{"formula": "TaNO", "sg": "I41md", "experiment": "TaNO (P21/c): highest zone-centre phonon 835 cm⁻¹ (powder, Raman at ambient conditions)", "xc": "r2SCAN", "remark": "without LO-TO splitting", "highest phonon wavenumber at q = 0 (without LO–TO splitting) [cm^-1]": 793}
{"formula": "orthorhombic AuCsHgTe2", "sg": "No. 67", "xc": "r2SCAN", "remark": "without LO-TO splitting", "highest phonon wavenumber at q = 0 (without LO–TO splitting) [cm^-1]": 193}
{"formula": "NbWMo4", "sg": "Cmm2", "xc": "PBEsol", "remark": "without LO-TO splitting", "highest phonon wavenumber at q = 0 (without LO–TO splitting) [cm^-1]": 260}
{"formula": "orthorhombic HfIr", "sg": "No. 51", "xc": "HSE06", "remark": "without LO-TO splitting", "highest phonon wavenumber at q = 0 (without LO–TO splitting) [cm^-1]": 165}
{"formula": "Heusler HfPd2Sn", "sg": "No. 225", "xc": "optB86b-vdW", "remark": "without LO-TO splitting", "highest phonon wavenumber at q = 0 (without LO–TO splitting) [cm^-1]": 145}
{"formula": "trigonal AsGa2N", "sg": "No. 156", "case": "+1.5% biaxial strain parallel to (11-20), zero out-of-plane strain", "xc": "PBEsol", "remark": "without LO-TO splitting", "highest phonon wavenumber at q = 0 (without LO–TO splitting) [cm^-1]": 585}
{"formula": "AgInGeSe4", "sg": "I-4", "case": "+1.5% uniaxial strain along [001]", "xc": "MACE-MPA-0 (machine-learned potential)", "remark": "without LO-TO splitting", "highest phonon wavenumber at q = 0 (without LO–TO splitting) [cm^-1]": 233}
{"formula": "hexagonal ReRu2", "sg": "No. 194", "xc": "PBEsol", "remark": "without LO-TO splitting", "highest phonon wavenumber at q = 0 (without LO–TO splitting) [cm^-1]": 228}
{"formula": "LaGa6Zn", "sg": "P4/mmm", "xc": "PBEsol", "remark": "without LO-TO splitting", "highest phonon wavenumber at q = 0 (without LO–TO splitting) [cm^-1]": 253}
{"formula": "cubic CdMg3Te4", "sg": "No. 215", "xc": "PBEsol", "remark": "without LO-TO splitting", "highest phonon wavenumber at q = 0 (without LO–TO splitting) [cm^-1]": 266}
{"formula": "cubic Cs2FeO6Sr", "sg": "No. 225", "xc": "PET-OMat-S (machine-learned potential)", "remark": "not the ground state; without LO-TO splitting", "highest phonon wavenumber at q = 0 (without LO–TO splitting) [cm^-1]": 556}
{"formula": "L12 Ir3Ti", "case": "biaxially strained by +2% in the (001) plane", "xc": "SevenNet-0 (machine-learned potential)", "remark": "without LO-TO splitting", "highest phonon wavenumber at q = 0 (without LO–TO splitting) [cm^-1]": 167}